Calculated properties

PbSiSn in P3m1, in the unit cell of SnGeSi by DFT (r2SCAN) (remark: without LO-TO splitting) -> highest phonon wavenumber at q = 0 (without LO–TO splitting) 524 1/cm
Ca2MnO3 in Immm, on the lattice of Ca2CuO3 by DFT-PBEsol (remark: without LO-TO splitting) -> highest phonon wavenumber at q = 0 (without LO–TO splitting) 613 1/cm
alpha-Bi<sub>2</sub>O<sub>5</sub>Se, ε<sub>biax</sub> = -0.8% in the (100) plane by rVV10 -> volume 16.3 A^3/atom; vs lab value: unstrained Bi2O5Se (Aem2): volume = 15.91 Å³/atom (293 K, diffraction)
GeSiSn<sub>2</sub> in I-42d by vdW-DF-cx -> formation energy 0.09 eV/atom